DFT results

Compound  Space group  System  Method  Remark  Result  experimental value
Ga3P2As  No. 156  -  PBE  -  volume 21.9 Å³/atom  -
Cs2PtAuO6  No. 225  on the lattice of Cs2PtAuF6  PBE  -  mean density of states in a window of roughly ±0.2 eV centred on E_F 1.639 states/eV per atom  -
Ga3AlN4  Amm2  at 1.5 GPa  PBEsol+D3  -  calculated E_gap 2.35 eV  Ga3AlN4 (alloy, P63mc): band gap = 3.95 eV (film, 106 nm, 300 K, spectroscopic ellipsometry)
Sr2NiB2O6  No. 14  -  r2SCAN  -  highest spin moment of any atom 1.660 Bohr magnetons  -
KAs4O6I  No. 191  +1% biaxial strain in the (0001) plane  PET-OMat-S (machine-learned potential)  -  E_strained − E_unstrained 1.998 meV per atom; mean biaxial stress (tension positive) 1.579 GPa  -
TiWGa6  C2/m  -  PBE  -  mean density of states in a window of roughly ±0.2 eV centred on E_F 0.280 states/eV per atom  -
RuCoB2  No. 11  -  PBEsol  -  heat of formation -0.31 eV per atom  -
YIn2Cu3O6  C2/m  -1.2% uniaxial strain along [001]  PET-OMAD-S (machine-learned potential)  -  volume 14.1 Å³/atom  -
Ca5Ga2As6  No. 55  +2.4% biaxial strain in the (100) plane  r2SCAN  -  volume 24.9 Å³/atom  unstrained Ca5Ga2As6 (Pbam): volume = 23.90 Å³/atom (diffraction)
thiospinel cobalt(II,III) sulfide  -  +0.75% biaxial strain in the (001) plane  MACE-MPA-0 (machine-learned potential)  -  E_strained − E_unstrained 1.089 meV per atom; mean biaxial stress (tension positive) 1.609 GPa  -
HfSnCl8  No. 3  -  PBE+D3(BJ)  -  calculated E_gap 2.43 eV  -
NaCl-type rubidium chloride  -  -  RPBE  without LO-TO splitting  highest optical phonon frequency at Γ 84 cm^-1  RbCl (Fm-3m): highest zone-centre phonon = 118 cm⁻¹ (film, far-infrared transmission)